Calculations on YZr$_{4}$O$_{9}$ in P1, #1 with HSE06 yield a calculated smallest direct gap of 1.07 eV. Calculations on LaNi3Rh2 in Cmmm with r²SCAN yield a volume per atom of 15 A^3/atom. Calculations on Sn$_{3}$Se$_{3}$S in P2$_{1}$/m, #11 with r²SCAN (remark: the crystal is unstable) yield a ΔE for loss of solid elemental Se of -0.11 eV per Se atom. Calculations on Pt4SeS3 in P-4m2 with derived from G0W0 from HSE06 yield a G0W0 correction to the HSE06 band gap of 0.14 eV. With r2SCAN+U, we obtain for MnSeO$_{4}$ in Cmcm, #63 a calculated band-gap energy of 2.6 eV. Calculations on CuZn$_{2}$InSe$_{4}$ in I$\bar{4}$2m, #121 (light: 638, lifetime: 1, gap: HSE06, bands: semilocal, hole mobility: 5.7) with HSE06, with r2SCAN's spin-orbit correction (remark: with an input set by hand) yield a calculated energy gap of the cell's light-absorbing material of 1.42 eV. With r²SCAN, we obtain for ScAsTe in Pnma an O$_{2}$ mass uptake (step 1) of 3.2 %. Calculations on the BaPo(100) surface in Fm$\bar{3}$m, #225 with r²SCAN yield an IP of 4.4 eV. With r²SCAN, we obtain for the (211) surface of Ti6PtSb in Pm-3 an E$_{vac}$ − E$_{F}$ of 3.7 eV. With PBEsol+DMFT at 600 K with a fixed double counting, we obtain for Ru$_{4}$ZnSi$_{3}$ in P4/mmm, #123 a relative DMFT spectral weight of the magnetic ions at the poorer gap edge (taken as 0 for no gap or a gap set by a wide band) of 0.00 %. Calculations on AsTe in Fm$\bar{3}$m, #225 with r²SCAN yield an E$_{form}$ of 0.2 eV atom⁻¹. With r²SCAN, we obtain for W2MnB2 in P4/mbm a density of 13.91 g/cm3, an energy relative to the most stable decomposition products of -56 meV atom⁻¹, an E$_{coh}$ of 6.74 eV atom⁻¹ and a N(E$_{F}$) of 0.32 per eV per atom. Calculations on the (10$\bar{1}$4) facet of pyrophanite (MnTiO$_{3}$) in R$\bar{3}$, #148 with r2SCAN+U yield a surface energy γ of 1.0 J/m2. With r2SCAN+rVV10, we obtain for CuVSb$_{2}$S$_{6}$ in P1, #1 a volume per atom of 23 A^3/atom. Calculations on Sr(OH)F in P2$_{1}$/m, #11 with diffusion Monte Carlo on cohesion (with LDA's fixed nodes) yield a DMC atomization energy per atom of 4.75 eV atom⁻¹. In experiments on TiH2 (I4/mmm), the bulk modulus is 142 GPa (powder, synchrotron X-ray diffraction to 90 GPa). Calculations on epsilon-TiH2 in I4/mmm with r²SCAN yield a bulk modulus of 149 GPa.